First-principles data

- Li11Ti24N36 [Cmm2]: r²SCAN ρ_calc 4.28 g cm⁻³, energy relative to competing phases 68 meV/atom, atomisation energy per atom 5.81 eV atom⁻¹, electronic DOS g(E_F) 0.15 per eV per atom
- Ti3Pt2Au2C2 [R-3m]: r²SCAN (remark: with spin-orbit coupling) energy relative to competing phases 94 meV/atom
- beta-magnesium arsenide [P-3m1], spin-paired calculation: r2SCAN+rVV10 calculated E_g^dir 1.70 eV [experiment: Mg3As2 (cubic, Ia-3): band gap 2.6 eV]
- CdIn30TcSe40S8 [P1]: r2SCAN+rVV10 bulk modulus K 43 GPa
- orthorhombic Ag3Sn: r2SCAN+rVV10 volume 18.4 Å³ per atom [experiment: volume 18.49 Å³/atom (diffraction)]
- Sc6InSe2S7 [C2/m]: r²SCAN volume 23.9 Å³ per atom
- Pd18P23S13(001) surface [P1]: PET-MAD, on structures that it relaxed and DFT didn't (remark: on the second side of (001), next to S) H2 dissociation barrier starting from the gas-phase molecule, with energies and relaxed structures from a machine-learned interatomic potential 1.32 eV, transition-state energy for H2 dissociation (MLIP energies and geometries) 1.32 eV, MLIP energy of adjacent coadsorbed H2 fragments (MLIP-relaxed structures) 0.20 eV
- SbOF3 [P2_1/m]: r2SCAN+rVV10 bulk modulus K 32 GPa
- Cs2BaAu4 [Immm]: r²SCAN ρ_calc 8.16 g cm⁻³, atomisation energy per atom 2.94 eV atom⁻¹, electronic DOS g(E_F) 0.408 per eV per atom
- Hf2Te [C2/m]: r²SCAN volume 26.6 Å³ per atom
- LuZnGaO4 [P2/m]: HSE volume 12.0 Å³ per atom
- La8BiGa15O36 [Cm]: r2SCANh formation energy -2.56 eV atom⁻¹